Compound	Symmetry	Case	lab value	Method	Remark	Volume [Å³ per atom]
cubic ordered K0.25Li1.75O	P-43m, cubic	-	-	rSCAN	-	10.1
pyrochlore Ti2Yb2O7	-	-	volume = 11.68 Å³/atom (diffraction)	MACE-MPA-0 (machine-learned potential)	-	12.1
orthorhombic ordered In0.875Ga0.125As	Pmm2, orthorhombic	-	-	PBEsol	-	27.5
hexagonal NiTe	-	-	volume = 18.15 Å³/atom (diffraction)	PBEsol	-	17.7
tetragonal TiCaO3	P4mm, tetragonal	-	TiCaO3 (Pnma): volume = 11.18 Å³/atom (298 K, diffraction)	PBEsol	-	11.7
orthorhombic Co4Nb2TaTi	Amm2, orthorhombic	uniaxial strain ∥ [001]: +0.8%	-	PBEsol	-	13.4
rock-salt TiC	Fm-3m	-	volume = 10.13 Å³/atom (diffraction)	optB88-vdW	-	10.2
trigonal ordered Hf0.5Zr0.5SSe	P-3m1, trigonal	under biaxial strain of -2% in the (0001) plane	-	PBE+D3(BJ)	-	22.2
orthorhombic PdPtSi2	Pmn21, orthorhombic	-	-	r²SCAN	-	14.9
YLiOTe	P3m1	-	-	MACE-MPA-0 (machine-learned potential)	-	21.2
trigonal PtZrS2Se2	P3m1, trigonal	-	-	LDA	-	20.2
trigonal Sn2TaS3Se3	P3m1, trigonal	pressure: 1.5 GPa	-	LDA	-	20.9
monoclinic ordered Mg0.25Zn0.75S	Pm, monoclinic	Pm ordering, 42% unlike pairs	-	PBEsol	-	20.0
orthorhombic ordered W0.75Mo0.25S2	Pmm2, orthorhombic	under biaxial strain of -3.6% in the (010) plane	-	LDA	-	16.0
Fe4CoPtNi4	Pm	+1.5% biaxial strain in the (001) plane	-	PBE	-	12.1
rhombohedral ordered Cd0.5Zn0.5SnO3	R3, rhombohedral	-	-	PBEsol	-	12.1
Rb2WO4	C2/m	+1.5% biaxial strain in the (001) plane	unstrained Rb2WO4 (C2/m): volume = 20.38 Å³/atom (diffraction)	PET-MAD-S 1.6+D3(BJ) (machine-learned potential)	-	20.4
monoclinic ordered W0.5Mo2.5CrN4	Cm, monoclinic	-	-	MACE-MPA-0 (machine-learned potential)	doubtful	9.6
matlockite (PbFCl)	P4/nmm, tetragonal	under biaxial strain of -2.25% in the (001) plane	unstrained PbFCl (P4/nmm): volume = 20.32 Å³/atom (diffraction)	LDA	-	18.9
orthorhombic W2ThLaB8	Amm2, orthorhombic	under biaxial strain of -1.5% in the (001) plane	-	r²SCAN	-	11.2
trigonal W2NbCN2	P3m1, trigonal	-	-	r²SCAN	-	12.6
tetragonal AuAg3Cl4	I4/mmm, tetragonal	-	-	GFN1-xTB (tight binding)	doubtful: it relaxed to a cell whose proportions differ from the given one's by over 8%	21.8
tetragonal NiBaS2	P4/nmm, tetragonal	-	volume = 21.82 Å³/atom (diffraction)	PBEsol	-	20.6
orthorhombic ordered AgCl0.5Br0.5	Imma, orthorhombic	under biaxial strain of +2.4% in the (001) plane	-	GFN1-xTB (tight binding)	-	23.7
trigonal Zn2MgO3	P3m1, trigonal	-	-	PBEsol	-	11.9
tetragonal TiSnSr2O6	P4/mmm, tetragonal	-	-	PBEsol	-	12.6
SnSi3	P3m1	-	-	r²SCAN	-	23.5
ZnO	P63/mmc	-	ZnO (P63mc): volume = 11.80 Å³/atom (diffraction)	MACE-MPA-0+D3(BJ) (machine-learned potential)	-	13.8
orthorhombic Ta3N5	-	under biaxial strain of +0.8% in the (001) plane	unstrained Ta3N5 (Cmcm): volume = 12.82 Å³/atom (diffraction)	PBE	-	13.2
hexagonal ordered Li3P0.5As0.5	P-6m2, hexagonal	under biaxial strain of +3% in the (10-10) plane	-	SCAN	-	16.1
monoclinic HfO2	-	-	volume = 11.53 Å³/atom (diffraction)	PBE	-	11.8
tetragonal InCdTeSe	P4/mmm, tetragonal	uniaxial strain ∥ [110]: +3%	-	CHGNet 0.3.0 (machine-learned potential)	-	28.1